Computed values

With r²SCAN, we obtain for Ga₁₂AuPtSr₂ [I4/mmm] ((100)-plane biaxial strain: +1%) a unit cell dimension c of 16.28 Å, a crystallographic density D_x of 7.309 g cm⁻³, an average nearest-neighbor distance of 2.655 Å, a d_min(Au–first shell) of 2.667 Å, a largest Au–ligand distance in the first coordination shell of 2.667 Å and a strain perpendicular to the (100) plane of -0.981 %.
With r²SCAN, we obtain for Tl-2212 (Tl₂Cu₂CaBa₂O₈) (ε_[100] = +2.4%, uniaxial) a unit cell dimension c of 29.82 Å, a crystallographic density D_x of 7.252 g cm⁻³, an average nearest-neighbor distance of 2.104 Å, a d_min(Cu–first shell) of 1.909 Å, a largest Cu–ligand distance in the first coordination shell of 1.970 Å and a strain averaged over the two transverse directions of -0.694 %. When unstrained Tl2Cu2CaBa2O8 (2212, I4/mmm) is measured, the density is 7.46 g/cm³ (theoretical density of ideal crystal). When unstrained Tl2Cu2CaBa2O8 (tetragonal, I4/mmm) is measured, a = 3.855, c = 29.318 Å.
Calculations on CuLi₈ [I4/mmm] ((100)-plane biaxial strain: +1%) with r²SCAN (remark: doubtful) yield a unit cell dimension c of 4.172 Å and a largest Cu–ligand distance in the first coordination shell of 2.838 Å.
Calculations on Pb₃MgSe₂Te₂ [R3m] ((10-10)-plane biaxial strain: -2%) with HSE06 yield a unit cell dimension c of 42.39 Å, a crystallographic density D_x of 7.571 g cm⁻³, an average nearest-neighbor distance of 2.990 Å, a d_min(Pb–first shell) of 3.019 Å, a largest Pb–ligand distance in the first coordination shell of 3.219 Å and a strain perpendicular to the (10-10) plane of 1.944 %.
Calculations on CO₂ (carbon dioxide) [Pbcn] with HSE06+D3 yield a unit cell dimension c of 5.949 Å, a crystallographic density D_x of 1.574 g cm⁻³, an average nearest-neighbor distance of 1.162 Å, a d_min(O–first shell) of 1.162 Å and a largest O–ligand distance in the first coordination shell of 1.162 Å. Experimentally, CO2 (dry ice, Pa-3) has a density of 1560 kg/m³, or 1.56 g/cm³.
Calculations on AlGaCu₂S₄ [I-4] (ε_[110] = -1.5%, uniaxial) with HSE06 yield a unit cell dimension c of 10.58 Å, a crystallographic density D_x of 3.924 g cm⁻³, an average nearest-neighbor distance of 2.276 Å, a d_min(S–first shell) of 2.257 Å, a largest S–ligand distance in the first coordination shell of 2.323 Å and a strain averaged over the two transverse directions of 0.242 %.
With PBEsol, we obtain for Ni₂PdCu₃Fe₆ [P4/mmm] (remark: doubtful) a unit cell dimension c of 21.57 Å.
With HSE06+D3, we obtain for C₃H₁₂AlN [R3m] ((11-20)-plane biaxial strain: +1.2%) a unit cell dimension c of 6.634 Å, a crystallographic density D_x of 0.921 g cm⁻³, an average nearest-neighbor distance of 1.233 Å, a d_min(C–first shell) of 1.090 Å, a largest C–ligand distance in the first coordination shell of 1.093 Å and a strain perpendicular to the (11-20) plane of -1.257 %.
Calculations on SnH₂F₂ [C2/c] with r²SCAN+D3(BJ) yield a unit cell dimension c of 6.900 Å, a crystallographic density D_x of 4.255 g cm⁻³, an average nearest-neighbor distance of 1.839 Å and a conventional-cell β of 103.6 degrees.
Calculations on Bi2Te3-type indium(III) telluride (ε_[11-20] = +0.75%, uniaxial) with r²SCAN+D3(BJ) yield a unit cell dimension c of 29.25 Å, a crystallographic density D_x of 6.579 g cm⁻³, an average nearest-neighbor distance of 2.928 Å, a d_min(In–first shell) of 2.877 Å, a largest In–ligand distance in the first coordination shell of 3.154 Å and a strain averaged over the two transverse directions of -0.263 %. Experiment gives In2Te3 (tetradymite type, R-3m) a = 4.27, c = 29.65 Å (high-pressure phase). Experiment gives unstrained In2Te3 (sphalerite, F-43m) a density of 5.8 g/cm³ (high-temperature form).
Calculations on Au₆TaMg [P4/mmm] ((100)-plane biaxial strain: -1.2%) with r²SCAN yield a unit cell dimension c of 8.284 Å, a crystallographic density D_x of 16.43 g cm⁻³, an average nearest-neighbor distance of 2.877 Å, a d_min(Au–first shell) of 2.865 Å, a largest Au–ligand distance in the first coordination shell of 2.973 Å and a strain perpendicular to the (100) plane of 2.247 %.
With PBEsol, we obtain for ZnMoO4 [I41/a] (remark: doubtful) a unit cell dimension c of 11.48 Å.
With r²SCAN, we obtain for InPd₂Hf [P4/mmm] (ε_[100] = -0.75%, uniaxial) a unit cell dimension c of 6.403 Å, a crystallographic density D_x of 11.63 g cm⁻³, an average nearest-neighbor distance of 2.829 Å, a d_min(In–first shell) of 2.944 Å, a largest In–ligand distance in the first coordination shell of 3.379 Å and a strain averaged over the two transverse directions of 0.304 %.
Calculations on MnN (manganese mononitride) [I4/mmm] ((100)-plane biaxial strain: +2%) with PBEsol yield a unit cell dimension c of 4.120 Å, a crystallographic density D_x of 6.549 g cm⁻³, an average nearest-neighbor distance of 2.060 Å, a d_min(N–first shell) of 2.060 Å, a largest N–ligand distance in the first coordination shell of 2.060 Å and a strain perpendicular to the (100) plane of -1.165 %. Experimentally, unstrained MnN (I4/mmm) has a = 2.994, c = 4.175 Å (synchrotron powder X-ray diffraction).
With r²SCAN, we obtain for InCu₃Au₄ [I4/mmm] (ε_[100] = +1.6%, uniaxial) a unit cell dimension c of 14.19 Å, a crystallographic density D_x of 14.40 g cm⁻³, an average nearest-neighbor distance of 2.708 Å, a d_min(In–first shell) of 2.838 Å, a largest In–ligand distance in the first coordination shell of 2.980 Å and a strain averaged over the two transverse directions of -0.742 %.
Calculations on C4Cl3CoO4Si [R3] (+1.5% uniaxial strain along [11-20]) with HSE06+D3 yield a unit cell dimension c of 8.969 Å, a crystallographic density D_x of 1.945 g cm⁻³, an average nearest-neighbor distance of 1.469 Å, a d_min(O–first shell) of 1.135 Å, a largest O–ligand distance in the first coordination shell of 1.142 Å and a strain averaged over the two transverse directions of -0.554 %.